DFT results

| compound | space group | system | functional | remark | result | experiment |
|---|---|---|---|---|---|---|
| Hg₃K₆O | C2/m | under 1 GPa pressure | r2SCAN | doubtful: two programs disagree under PBEsol | lattice constant a 13.10 Å | - |
| NbTiGe | P6̄2m | - | r2SCAN | - | lattice constant a 6.889 Å; lattice constant c 3.602 Å; density 7.181 g/cm³; mean distance to the nearest neighbour 2.613 Å; shortest distance from Nb to another atom 2.746 Å | - |
| Au₂RhLa | I4/mmm | - | r2SCAN | - | lattice constant a 4.032 Å; lattice constant c 9.737 Å; density 13.34 g/cm³; mean distance to the nearest neighbour 2.851 Å | - |
| InMgLi₂ | Fm3̄m | - | r2SCAN | - | lattice constant a 6.674 Å; density 3.418 g/cm³; mean distance to the nearest neighbour 2.890 Å | - |
| Ti₂ZrHfS₈ | P3m1 | -3% uniaxial strain parallel to [112̄0] | r2SCAN+D3(BJ) | - | lattice constant a 3.527 Å; lattice constant c 23.18 Å; density 4.214 g/cm³; mean distance to the nearest neighbour 2.469 Å; shortest distance from S to its first shell of neighbours 2.426 Å; longest distance from S to its first shell of neighbours 2.540 Å | - |
| In3Al3NP5 | P3m1 | - | r2SCAN | - | lattice constant a 3.916 Å; lattice constant c 19.26 Å; density 3.858 g/cm³; mean distance to the nearest neighbour 2.340 Å; shortest distance from P to its first shell of neighbours 2.351 Å; longest distance from P to its first shell of neighbours 2.567 Å | - |
| RhTa₅ | C2/m | - | r2SCAN | - | lattice constant a 10.27 Å; lattice constant b 3.299 Å; lattice constant c 6.436 Å; density 16.22 g/cm³; mean distance to the nearest neighbour 2.797 Å; β of the conventional cell 108.9 ° | - |
| PbCdLi₂O₄ | I4̄2m | - | r2SCAN | - | lattice constant a 5.165 Å; density 6.553 g/cm³; mean distance to the nearest neighbour 2.022 Å | - |
| Mo₄WTa | Cmmm | - | r2SCAN | - | lattice constant a 4.487 Å; lattice constant b 9.541 Å; lattice constant c 4.486 Å; density 12.94 g/cm³; mean distance to the nearest neighbour 2.738 Å; shortest distance from Mo to its first shell of neighbours 2.726 Å | - |
| MgTiIrGa | F-43m | - | HSE06 | - | lattice constant a 6.190 Å; density 9.357 g/cm³; mean distance to the nearest neighbour 2.680 Å | - |
| Ga₂AsSb | P3m1 | - | r2SCAN | - | lattice constant a 4.165 Å; lattice constant c 13.73 Å; density 5.409 g/cm³; mean distance to the nearest neighbour 2.523 Å; shortest distance from Sb to its first shell of neighbours 2.594 Å; longest distance from Sb to its first shell of neighbours 2.666 Å | - |
| HgZnS₂ | Pmn2₁ | (001) in-plane biaxial strain of -0.75% | HSE06 | - | lattice constant a 3.981 Å; lattice constant b 6.960 Å; lattice constant c 6.883 Å; density 5.747 g/cm³; mean distance to the nearest neighbour 2.395 Å; shortest distance from Zn to its first shell of neighbours 2.365 Å | - |
| RbIBr2 | R-3m | - | r2SCAN | - | lattice constant a 6.403 Å; lattice constant c 12.94 Å; density 4.037 g/cm³; mean distance to the nearest neighbour 2.972 Å; mean distance from Br to its nearest neighbour 2.716 Å | RbIBr2 (orthorhombic, Pnma): density 3.84 g/cm³ |
| δ-lithium aluminium oxide | - | - | r2SCAN | - | lattice constant a 3.862 Å; lattice constant c 8.284 Å; density 3.544 g/cm³; mean distance to the nearest neighbour 1.893 Å | a = 3.887, c = 8.3 Å (δ), density 3.51 g/cm³ (δ) |
| Cd₂OTe | I4̄2d | - | r2SCAN | - | lattice constant a 5.797 Å; lattice constant c 11.33 Å; density 6.430 g/cm³; mean distance to the nearest neighbour 2.374 Å | - |
| selenious anhydride | Aea2 | - | r2SCAN+D3(BJ) | doubtful | lattice constant a 5.829 Å; lattice constant c 5.853 Å | - |
| HSbS₂ | C2/m | - | r2SCAN+D3(BJ) | - | lattice constant a 14.58 Å; lattice constant b 3.898 Å; lattice constant c 5.934 Å; density 3.700 g/cm³; mean distance to the nearest neighbour 1.885 Å; β of the conventional cell 95.87 ° | - |
| rutile hafnium(IV) oxide | P4₂/mnm | - | r2SCAN | - | lattice constant a 4.838 Å; lattice constant c 3.220 Å; density 9.274 g/cm³; mean distance to the nearest neighbour 2.087 Å; mean distance from Hf to its 6 nearest neighbours 2.090 Å | HfO2 (phase not stated): density 10.2 g/cm³ |
| ScCeSi | I4/mmm | - | PBEsol | - | lattice constant a 4.172 Å; lattice constant c 15.57 Å; density 5.222 g/cm³; mean distance to the nearest neighbour 2.914 Å | a = 4.295, c = 15.78 Å (diffraction) |
| Ga₂Ag₂STe₃ | C2 | under 1.5 GPa pressure | HSE06 | - | lattice constant a 12.92 Å; lattice constant b 6.247 Å; lattice constant c 6.103 Å; density 5.804 g/cm³; mean distance to the nearest neighbour 2.480 Å; shortest distance from Ga to its first shell of neighbours 2.312 Å | - |
| B₃N₂P | I4̄m2 | - | r2SCAN | - | lattice constant a 2.785 Å; lattice constant c 11.87 Å; density 3.300 g/cm³; mean distance to the nearest neighbour 1.676 Å; shortest distance from N to its first shell of neighbours 1.636 Å; longest distance from N to its first shell of neighbours 1.642 Å | - |
| PdSr₃Ba₂ | Immm | (001) in-plane biaxial strain of -2.4% | r2SCAN | - | lattice constant a 4.394 Å; lattice constant b 5.901 Å; lattice constant c 22.92 Å; density 3.598 g/cm³; mean distance to the nearest neighbour 3.456 Å; shortest distance from Ba to its first shell of neighbours 4.383 Å | - |
| CuYOS | P4/nmm | under 5 GPa pressure | r2SCAN | - | lattice constant a 3.766 Å; lattice constant c 8.155 Å; density 5.758 g/cm³; mean distance to the nearest neighbour 2.284 Å | - |
| GeSH₂ | Cm | - | r2SCAN+rVV10 | - | lattice constant a 5.948 Å; lattice constant b 3.433 Å; density 2.356 g/cm³; mean distance to the nearest neighbour 1.572 Å; β of the conventional cell 106.2 ° | - |
| AgNCO | Cmcm | - | HSE06+D3 | doubtful: two programs disagree under rVV10 | lattice constant a 4.019 Å | a = 3.88, b = 10.752, c = 5.804 Å (crystal structure redetermination, on the paper's own axes) |
| BaLi₄As₂ | R3̄m | - | r2SCAN | - | lattice constant a 4.459 Å; lattice constant c 25.06 Å; density 3.636 g/cm³; mean distance to the nearest neighbour 2.717 Å | - |
| BiTeS | C2/m | +3.6% uniaxial strain along [010] | PBEsol | - | lattice constant a 14.80 Å; lattice constant b 4.396 Å; lattice constant c 5.660 Å; density 6.683 g/cm³; mean distance to the nearest neighbour 2.727 Å; shortest distance from S to its first shell of neighbours 2.686 Å | - |
| SnIn₂MgAs₄ | I4̄2m | (001) in-plane biaxial strain of +0.5% | HSE06 | - | lattice constant a 6.131 Å; lattice constant c 12.00 Å; density 4.950 g/cm³; mean distance to the nearest neighbour 2.628 Å; shortest distance from Mg to its first shell of neighbours 2.626 Å; longest distance from Mg to its first shell of neighbours 2.626 Å | - |
| In2GaP3 | I-4m2 | at 8 GPa | r2SCAN | - | lattice constant a 3.937 Å; lattice constant c 16.86 Å; density 4.983 g/cm³; mean distance to the nearest neighbour 2.396 Å; shortest distance from P to its first shell of neighbours 2.329 Å; longest distance from P to its first shell of neighbours 2.470 Å | - |
| beta-Sn | I41/amd | +0.5% uniaxial strain along [001] | r2SCAN | - | lattice constant a 5.857 Å; lattice constant c 3.221 Å; density 7.135 g/cm³; mean distance to the nearest neighbour 3.037 Å; shortest distance from Sn to its first shell of neighbours 3.037 Å; longest distance from Sn to its first shell of neighbours 3.221 Å | unstrained Sn (white, tetragonal, I41/amd): density 7.31 g/cm³ (298 K); unstrained Sn (βSn, I41/amd): a = 5.831, c = 3.182 Å (in Ni-P-Sn multiphase sample, may dissolve Ni, XRD) |
| Cd₄Se₃Te | P3m1 | - | r2SCAN | - | lattice constant a 4.415 Å; lattice constant c 14.41 Å; density 5.559 g/cm³; mean distance to the nearest neighbour 2.678 Å | - |
| Pt₂ZrS₂Te₄ | P3m1 | under 0.5 GPa pressure | r2SCAN+rVV10 | - | lattice constant a 3.838 Å; lattice constant c 16.82 Å; density 8.170 g/cm³; mean distance to the nearest neighbour 2.665 Å; shortest distance from Te to its first shell of neighbours 2.645 Å; longest distance from Te to its first shell of neighbours 2.879 Å | - |